Simulation summary

| Compound | Symmetry | System | Method | Calculated VBM–CBM gap [eV] | lab value |
|---|---|---|---|---|---|
| AgPtAs | F4̄3m, cubic | - | HSE | 0.0 | - |
| AgCaCoH6 | F-43m | - | GW (G0W0@HSE06) | 4.0 | - |
| ordered Hg₀.₇₅Zn₀.₂₅Te | Pm, monoclinic | ε = -3.6% along [100], all other strain components zero | PBE0-1/3 | 1.7 | - |
| stannite-type Cu₂HgSnTe₄ | - | - | HISS | 0.8 | - |
| magnesium telluride | P4₂/mnm, tetragonal | at 0.5 GPa | sX-LDA | 2.7 | MgTe (F-43m) at ambient pressure: band gap = 3.5 eV (quoted in the Experimental column of Table 1) |
| CaF2 | Fm-3m | - | HSE | 9.4 | band gap = 12.2 eV (fluorite, low temperature) |
| Li₂InAlSe₂S₂ | C2, monoclinic | - | HSE | 3.6 | - |
| Rb₂Sc₂F₄Br₃Cl | I4mm, tetragonal | - | r2SCAN+D3(BJ) | 4.1 | - |